Calculated properties

r2SCAN predicts that Ga$_6$AlSb$_7$ in Cm has a cell parameter a of 7.517 Å, a b lattice parameter of 4.339 Å and a c-axis lattice parameter of 24.93 Å.
r2SCAN gives YPd$_6$Bi in P4/mmm a cell parameter a of 5.776 Å, a c-axis lattice parameter of 4.132 Å, a density ρ of 11.28 g/cc, a mean nearest-neighbor separation of 2.874 Å and an average bond length from Bi to its 12 closest atoms of 2.909 Å.
r2SCAN predicts that Hf4Fe in I4/m has a cell parameter a of 7.773 Å, a c-axis lattice parameter of 3.247 Å, a density ρ of 13.03 g/cc, a mean nearest-neighbor separation of 2.730 Å and a separation of the closest pair of atoms of 2.730 Å.
Experiment gives InTaO4 (P2/c) a = 4.826, b = 5.775, c = 5.155 Å (wolframite, powder XRD, on the paper's own axes). r2SCAN gives wolframite InTaO4 in P2/c a cell parameter a of 4.842 Å, a b lattice parameter of 5.799 Å and a c-axis lattice parameter of 5.168 Å.
r2SCAN predicts that the point defect $\mathrm{S_{N}}$ in ZnAl$_2$GeN$_4$ in I$\bar{4}$2m (substitution level 1/20) has a cell parameter a of 4.507 Å, a c-axis lattice parameter of 8.838 Å, an average of the 4 shortest interatomic distances from the doping site of 2.271 Å and a lattice volume change on a per-atom basis of 3.352 %.
r2SCAN predicts that Sn$_3$Ge$_4$C in P3m1 has a cell parameter a of 4.049 Å, a c-axis lattice parameter of 13.52 Å, a density ρ of 5.696 g/cc, a mean nearest-neighbor separation of 2.388 Å and a separation of the closest pair of atoms of 2.014 Å.
r2SCAN gives the point defect $\mathrm{Fe_{Ni}}$ (11-fold site) in Ni$_6$HfGe$_4$ in P$\bar{6}$m2 (substitution level 1/18) a cell parameter a of 6.746 Å, a c-axis lattice parameter of 3.616 Å, an average of the 11 shortest interatomic distances from the doping site of 2.577 Å and a lattice volume change on a per-atom basis of -0.160 %.
PBEsol predicts that the point defect $\mathrm{Rh_{Co}}$ (site 1 of 3) in TiRu$_2$IrCo$_4$ in C2/m (substitution level 1/16) has a cell parameter a of 8.849 Å, a b lattice parameter of 5.163 Å, a c-axis lattice parameter of 5.123 Å, an average of the 12 shortest interatomic distances from the doping site of 2.609 Å and a lattice volume change on a per-atom basis of 0.976 %.
r2SCAN gives Pd$_3$Se$_2$ in Cmcm a cell parameter a of 3.596 Å, a b lattice parameter of 12.28 Å, a c-axis lattice parameter of 7.807 Å, a density ρ of 9.197 g/cc, a mean nearest-neighbor separation of 2.569 Å and a separation of the closest pair of atoms of 2.500 Å.
PBEsol predicts that HgZnTe$_2$ in P3m1 has a cell parameter a of 4.435 Å, a c-axis lattice parameter of 7.327 Å, a density ρ of 6.935 g/cc, a mean nearest-neighbor separation of 2.685 Å and an average bond length from Hg to its 4 closest atoms of 2.789 Å.
r2SCAN predicts that Nb3Mo3CN5 in P3m1 has a cell parameter a of 2.948 Å and a c-axis lattice parameter of 16.55 Å.
PBEsol gives Mn3Co2 in C2/c a cell parameter a of 8.135 Å, a b lattice parameter of 4.250 Å, a c-axis lattice parameter of 6.252 Å, a density ρ of 9.317 g/cc, a mean nearest-neighbor separation of 2.378 Å and a conventional unit-cell parameter β of 111.2 °.